Computed values

Task: estimate the PET-OMAD-S (machine-learned potential) result for the magnesium zinc oxide Mg₆ZnO₇ (I4/mmm, tetragonal) (+2.4% biaxial strain in the (110) plane).
Answer: mean lattice thermal conductivity at 300 K 13.14 W/(m K), lattice thermal conductivity across the c axis at 300 K 15.90 W/(m K) and mean lattice thermal conductivity at 300 K with a single isotope of each element 13.60 W/(m K)

Q: What does PET-OMat-S (machine-learned potential) give for InGaB₂N₄ (I4̄2m, tetragonal) (-0.8% biaxial strain in the (110) plane)?
A: The mean lattice thermal conductivity at 300 K is 26.71 W/(m K) and the mean lattice thermal conductivity at 300 K with a single isotope of each element is 27.18 W/(m K).

Q: What does PET-OMAD-S (machine-learned potential) give for β-Ga₂O₃ (C2/m, monoclinic) (+1.5% biaxial strain in the (010) plane)?
A: The mean lattice thermal conductivity at 300 K is 14.05 W/(m K) and the mean lattice thermal conductivity at 300 K with a single isotope of each element is 14.18 W/(m K).
Experimentally, unstrained Ga2O3 (β, C2/m) has a thermal conductivity of 21 W/(m K).

Task: estimate the PBEsol result for rock-salt SrS (Fm-3m).
Answer: mean lattice thermal conductivity at 300 K 12.84 W/(m K) and mean lattice thermal conductivity at 300 K with a single isotope of each element 12.95 W/(m K)

Q: What does PET-OMat-S (machine-learned potential) give for wurtzite MgTe?
A: The mean lattice thermal conductivity at 300 K is 11.56 W/(m K), the lattice thermal conductivity across the c axis at 300 K is 11.12 W/(m K), the lattice thermal conductivity along the c axis at 300 K is 12.43 W/(m K) and the mean lattice thermal conductivity at 300 K with a single isotope of each element is 12.00 W/(m K).

Q: What does r2SCAN give for the magnesium zinc oxide MgZnO₂ (P4̄m2, tetragonal) (at 1.5 GPa)?
A: The mean lattice thermal conductivity at 300 K is 46.38 W/(m K), the lattice thermal conductivity across the c axis at 300 K is 50.84 W/(m K), the lattice thermal conductivity along the c axis at 300 K is 37.45 W/(m K) and the mean lattice thermal conductivity at 300 K with a single isotope of each element is 50.92 W/(m K).

Task: estimate the PET-OMat-S (machine-learned potential) result for the zirconium platinum silicide ZrPtSi (F4̄3m, cubic).
Answer: mean lattice thermal conductivity at 300 K 13.14 W/(m K) and mean lattice thermal conductivity at 300 K with a single isotope of each element 13.53 W/(m K)

Q: What does PET-MAD-S 1.6 (machine-learned potential) give for ZnTe (F-43m)?
A: The mean lattice thermal conductivity at 300 K is 28.34 W/(m K) and the mean lattice thermal conductivity at 300 K with a single isotope of each element is 29.76 W/(m K).
When it is measured, the thermal conductivity is 0.18 W/(cm K) (300 K, lattice part).

Q: What does PET-OMat-S (machine-learned potential) give for GaAl3N4 (P-4m2) (+1% biaxial strain in the (100) plane)?
A: The mean lattice thermal conductivity at 300 K is 97.15 W/(m K), the lattice thermal conductivity across the c axis at 300 K is 117.9 W/(m K), the lattice thermal conductivity along the c axis at 300 K is 55.75 W/(m K) and the mean lattice thermal conductivity at 300 K with a single isotope of each element is 100.5 W/(m K).

Task: estimate the PET-OMat-S (machine-learned potential) result for Sn3GeO8 (R-3).
Answer: mean lattice thermal conductivity at 300 K 8.449 W/(m K), lattice thermal conductivity across the c axis at 300 K 8.454 W/(m K), lattice thermal conductivity along the c axis at 300 K 8.441 W/(m K) and mean lattice thermal conductivity at 300 K with a single isotope of each element 8.649 W/(m K)

Q: What does r2SCAN give for the magnesium zinc oxide Mg₄ZnO₅ (R3̄m, rhombohedral) (at 12 GPa)?
A: The mean lattice thermal conductivity at 300 K is 24.58 W/(m K), the lattice thermal conductivity across the c axis at 300 K is 29.93 W/(m K), the lattice thermal conductivity along the c axis at 300 K is 13.89 W/(m K) and the mean lattice thermal conductivity at 300 K with a single isotope of each element is 26.76 W/(m K).

Q: What does PET-OMAD-S+D3(BJ) (machine-learned potential) give for 2H-SnS₂ (P3̄m1, trigonal) (-3% uniaxial strain along [1-100])?
A: The mean lattice thermal conductivity at 300 K is 10.89 W/(m K), the lattice thermal conductivity across the c axis at 300 K is 14.90 W/(m K), the lattice thermal conductivity along the c axis at 300 K is 2.860 W/(m K) and the mean lattice thermal conductivity at 300 K with a single isotope of each element is 11.20 W/(m K).
Experiment gives SnS2 (P-3m1) a thermal conductivity of 3.45 W/(m K) (nanostructure, 16 nm, in the basal plane, 295 K, microfabricated thermoelectric measurement platform).

Q: What does PBEsol give for the scandium gold tin germanide Sc₄Au₄SnGe₃ (P4̄3m, cubic)?
A: The mean lattice thermal conductivity at 300 K is 11.22 W/(m K) and the mean lattice thermal conductivity at 300 K with a single isotope of each element is 11.29 W/(m K).

Task: estimate the PET-OMAD-S+D3(BJ) (machine-learned potential) result for ScSbSe₃ (P2₁/m, monoclinic) (remark: doubtful).
Answer: mean lattice thermal conductivity at 300 K 2.136 W/(m K) and mean lattice thermal conductivity at 300 K with a single isotope of each element 2.148 W/(m K)

Q: What does PET-OMAD-S (machine-learned potential) give for Sr₄BrCl₇ (P4̄3m, cubic)?
A: The mean lattice thermal conductivity at 300 K is 1.503 W/(m K) and the mean lattice thermal conductivity at 300 K with a single isotope of each element is 1.508 W/(m K).

Task: estimate the PET-OMAD-S+D3(BJ) (machine-learned potential) result for γ-GaSe (R3m, rhombohedral).
Answer: mean lattice thermal conductivity at 300 K 13.21 W/(m K), lattice thermal conductivity across the c axis at 300 K 18.35 W/(m K), lattice thermal conductivity along the c axis at 300 K 2.946 W/(m K) and mean lattice thermal conductivity at 300 K with a single isotope of each element 13.79 W/(m K)
Experimentally, GaSe (P-6m2) has a thermal conductivity of 2 W/(m K) (single crystal, along c, 300 K, read from curves of Guseinov & Rasulov 1966). Experimentally, GaSe (phase not stated) has a thermal conductivity of 9 W/(m K) (in the basal plane).

Task: estimate the PET-OMat-S (machine-learned potential) result for Sr2STe (R3m).
Answer: mean lattice thermal conductivity at 300 K 2.450 W/(m K), lattice thermal conductivity across the c axis at 300 K 2.424 W/(m K), lattice thermal conductivity along the c axis at 300 K 2.501 W/(m K) and mean lattice thermal conductivity at 300 K with a single isotope of each element 2.475 W/(m K)

Task: estimate the PET-OMAD-S (machine-learned potential) result for zinc-blende AlP (F4̄3m, cubic).
Answer: mean lattice thermal conductivity at 300 K 86.45 W/(m K) and mean lattice thermal conductivity at 300 K with a single isotope of each element 86.45 W/(m K)
Experimentally, it has a thermal conductivity of 90 W/(m K) (300 K).

Q: What does r2SCAN give for the magnesium zinc oxide Mg₅ZnO₆ (P6̄m2, hexagonal)?
A: The mean lattice thermal conductivity at 300 K is 30.65 W/(m K), the lattice thermal conductivity across the c axis at 300 K is 29.59 W/(m K), the lattice thermal conductivity along the c axis at 300 K is 32.77 W/(m K) and the mean lattice thermal conductivity at 300 K with a single isotope of each element is 32.00 W/(m K).

Q: What does PET-MAD-S 1.6 (machine-learned potential) give for the tin silicide SnSi (F4̄3m, cubic)?
A: The mean lattice thermal conductivity at 300 K is 51.01 W/(m K) and the mean lattice thermal conductivity at 300 K with a single isotope of each element is 58.23 W/(m K).

Q: What does PBEsol give for tetragonal zircon BiVO₄?
A: The mean lattice thermal conductivity at 300 K is 2.500 W/(m K), the lattice thermal conductivity across the c axis at 300 K is 2.148 W/(m K), the lattice thermal conductivity along the c axis at 300 K is 3.204 W/(m K) and the mean lattice thermal conductivity at 300 K with a single isotope of each element is 2.501 W/(m K).
In the lab, BiVO4 (C2/c) shows a thermal conductivity of 1.74 W/(m K) (polycrystal, 96% dense, 295 K, laser flash diffusivity with DSC heat capacity).

Q: What does PET-OMAD-S (machine-learned potential) give for BaSrTe2 (P4/mmm)?
A: The mean lattice thermal conductivity at 300 K is 4.901 W/(m K), the lattice thermal conductivity across the c axis at 300 K is 5.177 W/(m K), the lattice thermal conductivity along the c axis at 300 K is 4.350 W/(m K) and the mean lattice thermal conductivity at 300 K with a single isotope of each element is 4.977 W/(m K).

Task: estimate the PET-OMat-S (machine-learned potential) result for AlB₂N₃ (I4̄m2, tetragonal) (-0.5% biaxial strain in the (001) plane).
Answer: mean lattice thermal conductivity at 300 K 170.7 W/(m K), lattice thermal conductivity across the c axis at 300 K 198.3 W/(m K) and mean lattice thermal conductivity at 300 K with a single isotope of each element 182.3 W/(m K)

Task: estimate the PBEsol result for the magnesium mercury telluride Mg₃HgTe₄ (P4̄3m, cubic) (at 4 GPa).
Answer: mean lattice thermal conductivity at 300 K 0.534 W/(m K) and mean lattice thermal conductivity at 300 K with a single isotope of each element 0.534 W/(m K)

Q: What does PET-MAD-S 1.6 (machine-learned potential) give for the indium aluminum nitride InAl₂N₃ (I4̄m2, tetragonal) (+3% uniaxial strain along [110])?
A: The mean lattice thermal conductivity at 300 K is 89.11 W/(m K), the lattice thermal conductivity across the c axis at 300 K is 108.1 W/(m K) and the mean lattice thermal conductivity at 300 K with a single isotope of each element is 89.67 W/(m K).

Task: estimate the PET-MAD-S 1.6 (machine-learned potential) result for Cd7ZnS8 (P3m1).
Answer: mean lattice thermal conductivity at 300 K 6.464 W/(m K), lattice thermal conductivity across the c axis at 300 K 6.767 W/(m K), lattice thermal conductivity along the c axis at 300 K 5.857 W/(m K) and mean lattice thermal conductivity at 300 K with a single isotope of each element 6.661 W/(m K)

Q: What does PET-OMat-S (machine-learned potential) give for the gallium aluminum nitride Ga₂AlN₃ (P31m, trigonal)?
A: The mean lattice thermal conductivity at 300 K is 104.8 W/(m K), the lattice thermal conductivity across the c axis at 300 K is 107.5 W/(m K), the lattice thermal conductivity along the c axis at 300 K is 99.38 W/(m K) and the mean lattice thermal conductivity at 300 K with a single isotope of each element is 111.1 W/(m K).

Task: estimate the PET-OMAD-S (machine-learned potential) result for PbSbO₂Br (I4mm, tetragonal).
Answer: mean lattice thermal conductivity at 300 K 2.291 W/(m K), lattice thermal conductivity across the c axis at 300 K 3.135 W/(m K), lattice thermal conductivity along the c axis at 300 K 0.605 W/(m K) and mean lattice thermal conductivity at 300 K with a single isotope of each element 2.297 W/(m K)

Q: What does PET-OMat-S (machine-learned potential) give for GaAl2As3 (Imm2) (at 3 GPa)?
A: The mean lattice thermal conductivity at 300 K is 42.32 W/(m K) and the mean lattice thermal conductivity at 300 K with a single isotope of each element is 42.76 W/(m K).

Q: What does PET-OMat-S+D3(BJ) (machine-learned potential) give for GeSiO4 (Cmmm) (+1.5% shear strain between [001] and [100])?
A: The mean lattice thermal conductivity at 300 K is 48.52 W/(m K) and the mean lattice thermal conductivity at 300 K with a single isotope of each element is 50.77 W/(m K).

Q: What does PBEsol give for cristobalite-type PNO (I2₁2₁2₁, orthorhombic) (remark: doubtful: two programs disagree under PBEsol)?
A: The mean lattice thermal conductivity at 300 K is 48.81 W/(m K) and the mean lattice thermal conductivity at 300 K with a single isotope of each element is 48.87 W/(m K).

Q: What does PET-OMAD-S (machine-learned potential) give for GaAl2N3 (P-3m1) (+1.2% shear strain between [0001] and [1-100])?
A: The mean lattice thermal conductivity at 300 K is 16.78 W/(m K), the lattice thermal conductivity across the c axis at 300 K is 17.73 W/(m K), the lattice thermal conductivity along the c axis at 300 K is 14.87 W/(m K) and the mean lattice thermal conductivity at 300 K with a single isotope of each element is 16.89 W/(m K).